DFT results

Mo₂Ti₂C₃ (space group R3m), neutral point defect V_C (site 2 of 3), 28-atom cell, from the pure elements / LAK (remark: doubtful: it includes the strain energy of another functional's geometry) / defect formation enthalpy ΔHf: 1.28 eV
C40 CrSi2 (space group P6222), (0001) surface, 8.5 Å film / r2SCAN (remark: doubtful: it includes the strain energy of another functional's geometry) / surface energy γ: 2.01 J m⁻²
Ru3Pt (space group Pmm2), Zn substituting for Pt, 25% Zn / rev-vdW-DF2 / electronic density of states near the Fermi level (within about 0.4 eV): 1.034 states/eV per atom
Au₂MnBa (space group P4/mmm), (110) surface, 9.7 Å film / rVV10 / electronic density of states near the Fermi level (within about 0.2 eV): 0.694 states/eV per atom / spin polarisation in the vicinity of the Fermi level: -33.75 % / largest local spin magnetic moment μ_spin: 4.011 Bohr magnetons
NiRu (space group R3̄m) / r2SCAN / electronic density of states near the Fermi level (within about 0.4 eV): 1.319 states/eV per atom
TiTaSi₂ (space group R3̄m), (112̄0) surface, 7.1 Å film / PBE (remark: doubtful: it includes the strain energy of another functional's geometry) / surface energy γ: 1.79 J m⁻²
Li3Bi (space group P63/mmc), (0001) surface, 12.7 Å film / PBE+D3(BJ) / calculated direct gap Eg,dir: 0.952 eV
Mo3S4SeTe (space group Cm), P substituting for S (site 1 of 4), 1 in 20 / LDA (remark: doubtful: it includes the strain energy of another functional's geometry) / ΔE_sub: 1.87 eV
Ge₃C (space group P3m1) / PBE+D3(BJ) / electronic density of states near the Fermi level (within about 0.2 eV): 0.191 states/eV per atom / ⟨vF⟩: 4.697 10⁵ m/s
fully lithiated graphite (LiC₆) / PBEsol / lattice parameter a: 4.310 angstrom / lattice parameter c: 3.657 angstrom / mass density: 2.230 g/cm3 / average nearest-neighbor distance: 1.561 angstrom / minimum distance between any two atoms: 1.434 angstrom; vs experiment: a = 4.32, c = 3.7 Å (in situ neutron powder diffraction)
Mn3Ir (space group P63/mmc) / PBE / electronic density of states near the Fermi level (within about 0.2 eV): 1.109 states/eV per atom
YLa₅O₉ (space group Cm), point defect P_O (site 1 of 9), 1 in 18 / PBE / calculated widest gap in the density of states around EF: 2.324 eV / calculated electronic gap between occupied and empty levels: 0.242 eV
AlIn₂P₃ (space group Imm2), (010) surface, 18.2 Å film / LAK / calculated bandgap: 1.84 eV
LuB₂C₂ (space group P4/mbm) / LDA / electronic density of states near the Fermi level (within about 0.4 eV): 0.148 states/eV per atom
ordered Ga₀.₅Al₀.₅As (space group P1), point defect Se_As (site 4 of 4), 1 in 16 / optB88-vdW (remark: doubtful: it includes the strain energy of another functional's geometry) / ΔE_sub: 0.41 eV
Ga (space group Cmce), Hg substituting for Ga, 1 in 32 / PBE / electronic density of states near the Fermi level (within about 0.4 eV): 0.253 states/eV per atom
GeSb₂Se₄ (space group R3m), two-dimensional structure, 2 layers / rev-vdW-DF2 (remark: doubtful) / workfunction: 4.66 eV
Cr (space group Im-3m), neutral Cr vacancy, 32-atom cell / r2SCAN / mean outward relaxation of the nearest neighbours around the defect: -0.022 angstrom / maximum host-atom displacement: 0.030 angstrom
Fe2CoNi (space group I-4m2) / PET-OMat-S (machine-learned potential) / average volume per atom: 11.3 Å3/atom
clinopyroxene MgGeO₃ (space group C2/c), (001) surface, 7.6 Å film / PBE0@PBE / calculated direct gap Eg,dir: 4.472 eV; vs experiment: bulk MgGeO3 (Pbca): optical gap 5.68 eV (polycrystal, 295 K, diffuse reflectance)
ilmenite NbLiO₃ / HSE06 / calculated bandgap: 5.36 eV; vs experiment: NbLiO3 (R3c): band gap 4.0 eV (approximate value)
chalcopyrite BeSiAs₂, (110) surface, 11.3 Å film / HSE06@PBE / calculated bandgap: 1.08 eV
RuCaO₃ (space group I4/mcm) / MACE-MPA-0 (machine-learned potential) / average volume per atom: 11.8 Å3/atom; vs experiment: RuCaO3 (Pnma): volume 11.29 Å³/atom (diffraction)
2H-PbI2 (space group P-3m1), sheet, 2 layers / HSE06@PBE / calculated bandgap: 3.08 eV; vs experiment: bulk PbI2 (P-3m1): band gap 2.6 eV (300 K)
Sn₃Se₂S₄ (space group P1̄) / PBE+D3(BJ) / ΔHf: -0.49 eV per atom
ordered Hf₀.₂Ti₀.₈N (space group Immm), (001) surface, 7.6 Å film / PBEsol / workfunction: 3.10 eV
L12 InAg₃, (111) surface, 7.3 Å film / PET-OMAD-S (machine-learned potential) / surface energy γ: 0.80 J m⁻²
ordered LaGa₀.₅Al₀.₅O₃ (space group R3̄) / PBE+D3(BJ) / calculated bandgap: 4.38 eV
Ti (space group P6/mmm), (10-10) surface, 9.0 Å film / LDA / electronic density of states near the Fermi level (within about 0.2 eV): 1.396 states/eV per atom
Ti₆MoZrS₁₆ (space group Immm) / PBE / average volume per atom: 20.1 Å3/atom
SnCu₂Au (space group Ama2), (100) surface, 4.3 Å film / PBEsol / workfunction: 4.60 eV
CaZn₂AsBi (space group P3m1) / PW91 / electronic density of states near the Fermi level (within about 0.4 eV): 0.101 states/eV per atom